Formula, Space group, System, Method, Remark, Result, observed
NaY2AgSe4, P2/m, -, SevenNet-l3i5 (machine-learned potential), -, volume 25 Å³/atom, -
SnSiGe2, P3m1, +3% equibiaxial strain in (0001), GGA-PBEsol, -, volume 26 Å³/atom, -
hcp lutetium, -, +1% equibiaxial strain in (11-20), MS2, -, volume 28 Å³/atom, unstrained Lu (P63/mmc): volume = 29.50 Å³/atom (diffraction)
CaSnSeO6, P312, -, DFT-LDA, -, volume 12 Å³/atom, -
chalcopyrite copper gallium telluride, -, -, GGA-PBEsol, -, volume 27 Å³/atom, -
YCuS2, P3m1, -, HSE, -, lowest optical phonon at the zone centre (negative if imaginary) 78.93 cm⁻¹, -
RbTaSCl4, C2, "(010) plane strained biaxially by +2%, remaining dimensions unchanged", GGA-PBEsol, -, lowest optical phonon at the zone centre (negative if imaginary) 22.63 cm⁻¹; mean electronic relative permittivity 3.619; long-wavelength refractive index (mean over directions) 1.902, -
AlSn3C3N, Pm, -, r²SCAN, -, formation energy 0.3 eV/atom, -
Cd2HgZnSe4, P-4m2, -, PET-OMAD-S (machine-learned potential), -, volume 27 Å³/atom, -
In2NP, Pmm2, -, optB86b-vdW, -, volume 20 Å³/atom, -
Mg2HgZn5S8, P3m1, -, r2SCAN+rVV10, -, formation energy -1.1 eV/atom, -
Ca3PbSe4, Pmmm, -, GGA-PBEsol, -, formation energy -1.7 eV/atom, -
MgHfF6, Fm-3m, -, DFT-LDA, -, calculated band gap 7.3 eV, -
ScBrI2, C2/m, -, PET-OMAD-S+D3(BJ) (machine-learned potential), -, formation energy -1.7 eV/atom, -
Mg5PdAl, P4/mmm, -, PET-OMat-S (machine-learned potential), -, shear modulus (Hill average) 25.17 GPa; Young's modulus (Hill average) 65.10 GPa; elastic constant C11 88.10 GPa; elastic constant C12 25.41 GPa; elastic constant C13 44.61 GPa; elastic constant C33 66.31 GPa, -
SrMgIn4Pd2, Immm, -, GGA-PBEsol, -, volume 23 Å³/atom, -
HfZrMn4, F-43m, -, rev-vdW-DF2+SOC, -, calculated band gap 0.0 eV, -
Hf5Cd, P4/mmm, -, SevenNet-l3i5 (machine-learned potential), -, elastic constant C44 36.41 GPa; Poisson's ratio (Hill average) 0.368; longitudinal speed of sound in a polycrystal 3.218 km/s; transverse speed of sound in a polycrystal 1.470 km/s; elastic Debye temperature 175.2 K, -
scheelite calcium tungsten oxide, -, -, PET-MAD-S 1.6 (machine-learned potential), -, volume 13 Å³/atom, volume = 13.03 Å³/atom (diffraction)
Cu2SnSb, R-3m, -, GGA-PBEsol, -, volume 19 Å³/atom, -
KPH2, Imm2, -, DD-RSH-CAM, -, calculated band gap 4.1 eV, -
copper indium sulfide (CuInS2), P3m1, -, AM05, doubtful: it includes the strain energy of another functional's geometry, energy relative to the I-42d structure 75.92 meV/atom, -
CuSCO3F3, R-3, -, HSE06+D3(BJ), -, calculated band gap 4.1 eV, -
SrTiSb, I4/mmm, -, GGA-PBEsol, -, formation energy -0.6 eV/atom, -
InHBr2, P63/mmc, -, HSE06+D3, -, calculated smallest direct gap 2.253 eV, -
In2Al2P3Sb, R3m, -, HSE, -, calculated smallest direct gap 1.144 eV; hole mass (harmonic mean over directions) 0.254 m_e; shear modulus (Hill average) 37.16 GPa; Young's modulus (Hill average) 94.56 GPa; elastic constant C11 125.0 GPa; elastic constant C12 43.74 GPa, -
IrCo4, R-3m, -, GGA-PBEsol, -, formation energy 0.1 eV/atom, -
Ba2TaSnO6, P4/mmm, -, DFT-LDA, -, formation energy -3.0 eV/atom, -
Nb3V2Cr, Cmmm, -, r²SCAN, without LO-TO splitting, highest zone-center phonon frequency 266 cm-1, -
double antiperovskite Na6OSI2, -, -, GGA-PBEsol, -, hole mass (harmonic mean over directions) 1.032 m_e; shear modulus (Hill average) 15.57 GPa; Young's modulus (Hill average) 38.96 GPa; elastic constant C11 54.24 GPa; elastic constant C12 12.00 GPa, -
TiRh3, Pm-3m, -1.5% uniaxial strain along [111], BEEF-vdW, without LO-TO splitting, highest zone-center phonon frequency 226 cm-1, -
In4PAs2Sb, P-4m2, -, HSE, -, calculated band gap 0.3 eV, -